r²SCAN gives AgMg2GaS4 (I-42m) a cell volume per atom of 22.1 A^3/atom.
r²SCAN predicts that PbAs3 (C2/m) has a net magnetization of 0.00 μB per atom.
HSE06+TS gives β-InSe (#194) (scheme: MBD-FI, parts: layers) an exfoliation energy per unit area (HSE06+TS-vdW) of 17.8 meV/Å^2.
r2SCANh gives Sn2(PO4)2(SO4) (Cc) a high-frequency relative permittivity of 2.53, a wavenumber of the lowest optical phonon at the Γ point of -51 cm^-1 and a max. Gamma-point phonon frequency (incl. LO/TO splitting) of 1308 cm^-1.
Boltzmann equation in r2SCAN, with Ge's mass set to 47.9 predicts that Sr₃Ge₂O₇ (#139) (temperature: 300, mass of: Ge, mass: 47.9) has a share of κ_lat due to interband phonon tunnelling at 300 K (r2SCAN, Boltzmann equation, mass substitution on one element) of 6.61 %, a four-phonon contribution to the total scattering rate of heat-carrying phonons at 300 K with one element's mass modified (BTE, r2SCAN) of 6.3 %, a phonon MFP at 50% κL accumulation at 300 K from the r2SCAN BTE with the atomic mass of one element modified of 29.9 nm, a κph,a (300 K, r2SCAN BTE, modified mass for one atomic species) of 9.61 W m-1 K-1, a κL along b at 300 K (r2SCAN, phonon BTE, modified mass for one element) of 9.61 W m-1 K-1 and a phonon thermal conductivity in the c direction at 300 K from the BTE with r2SCAN force constants and one element assigned a different mass of 5.37 W m-1 K-1.
Boltzmann equation in r2SCAN+U, with Bi's mass set to 121.8 predicts that the bismuth magnesium manganese oxide BiMg₂MnO₆ (#1) (temperature: 300, mass of: Bi, mass: 121.8) has a mean phonon Γ/ω at 300 K (r2SCAN+U BTE, atomic mass of one species altered) of 1.40 %, an interband tunnelling share of the lattice thermal conductivity at 300 K (Boltzmann equation, r²SCAN+U, modified mass for one element) of 3.00 %, a 4ph share of the total scattering rate of heat-carrying phonons at 300 K (r2SCAN+U phonon BTE, mass substitution on one element) of 4.0 % and a phonon mean free path at 50% cumulative lattice thermal conductivity at 300 K (BTE, r2SCAN+U, one element's mass changed) of 55.4 nm.
r2SCAN+rVV10 gives geikielite (MgTiO₃) a ΔHf of -3.29 eV atom⁻¹. Measurements on it find a formation enthalpy of -1570 kJ/mol, or -3.26 eV/atom (298 K, Kubaschewski's thermochemical tables).
the Boltzmann equation for a metal (r2SCAN, scaled by Ziman's formula, with PBEsol's spin-orbit correction) predicts that HfAu intermetallic (#129) has a Ziman resistivity ρe-ph at T = 77 K of 3.60 μΩ cm.
r²SCAN gives a (010) slab of calcium cadmium oxide CaCd₃O₄ (#65) a surface energy of 0.78 J m-2.
r²SCAN gives the barium zirconium oxide BaZrO₃ (#140) a cell volume per atom of 14.9 A^3/atom. In experiments on BaZrO3 (Pm-3m), the volume is 14.73 Å³/atom (diffraction).
r²SCAN gives the (110) surface of CaGe6N8 (Imm2) (remark: may be polar) a surface energy of 1.79 J m-2.
Eliashberg theory (on r2SCAN's linear response, with PBEsol's spin-orbit correction) gives the rubidium nickel antimonide RbNi₄Sb₂ (#166) a Sommerfeld coefficient γ (r2SCAN, SOC-corrected where applicable) of 14.40 mJ/(mol K²), an anisotropic Migdal–Eliashberg critical temperature Tc (r²SCAN, SOC-corrected where applicable) of 0.0 K, a total EPC strength of 0.30, a superconducting transition temperature from isotropic Eliashberg theory of 0.0 K, a product λ⟨ω²⟩ of EPC constant and mean square phonon frequency in r2SCAN, with any SOC correction of 73 meV² and a logarithmic average phonon frequency ω_log in r2SCAN, including any spin-orbit correction of 9.6 meV.
r²SCAN gives chalcopyrite AgGaSe₂ a bulk elastic modulus of 57 GPa. As measured, it has a bulk modulus of 54.8 GPa (chalcopyrite).
r²SCAN predicts that spinel MgSc2Se4 (Fd-3m) has a ΔHf of -1.83 eV atom⁻¹.
HSE gives Na2HgS2 (Pbca) a computed minimum direct band gap of 3.31 eV and a computed SOC-corrected band gap of 3.29 eV.
BSE on r2SCAN gives the copper aluminum tin sulfide CuAlSnS₄ (#74) (element: S, site: S2) an E_CBM − E_peak for the first S K-edge XANES peak (BSE) of -0.1 eV and a X-ray linear dichroism (XLD) at the sulfur K edge of 0.29 Mb.